1. AgAlO2 (space group I-42d): GW (G0W0 from HSE06) calculated band gap 3.05 eV; vs measured: AgAlO2 (β, cristobalite type): band gap = 2.95 eV
2. zinc-blende gallium nitride (space group F-43m, No. 216), ε_biax = -1.2% in the (110) plane: DFT (LDA) calculated band gap 2.14 eV; vs measured: unstrained GaN (cubic, F-43m): band gap = 3.3 eV
3. WSSe (space group P-6m2, No. 187): r²SCAN+D3(BJ) calculated band gap 0.83 eV; vs measured: WSSe (P3m1): optical gap = 1.84 eV (film, 1 layer, photoluminescence band centre)
4. ordered Mg0.5Zn0.5Te (space group P-4m2, No. 115), 3/3 superlattice: DFT-HSE06 calculated band gap 2.57 eV
5. titanium monofluoride (space group R-3m, No. 166): rVV10 calculated band gap 0.00 eV
6. gallium arsenide (space group P4/nmm, No. 129): DFT-HSE06 calculated band gap 0.00 eV; vs measured: GaAs (zincblende, F-43m): band gap = 1.42 eV (298 K)
7. NaBaCaAgBr6 (space group R3, No. 146): rev-vdW-DF2 calculated band gap 2.75 eV
8. WV3C4 (space group Amm2, No. 38), using the WSi3C4 cell parameters: TM calculated band gap 0.00 eV